Simulation summary

At the PET-MAD-S 1.6 (machine-learned potential) level, ordered PbGe0.75Sn0.25 [R3m] shows a lowest optical phonon at the zone centre (negative if imaginary) of 20.86 cm⁻¹.
According to HSE06, MgCr2O4 [I4_1/amd] (biaxially strained by +3% in the (001) plane) has a calculated band gap of 4.40 eV. Measurements on MgCr2O4 (Fd-3m) find a band gap of 3.47 eV (nanostructure, UV-vis absorbance).
According to PBE+D3(BJ), β-NaS [P6_3/mmc] (biaxially strained by +2% in the (0001) plane) (remark: doubtful) has a hole mass (harmonic mean over directions) of 0.969 m_e.
At the vdW-DF-C09 level, In2Ga2Se3Te [Fmm2] shows a volume of 26.3 Å³/atom.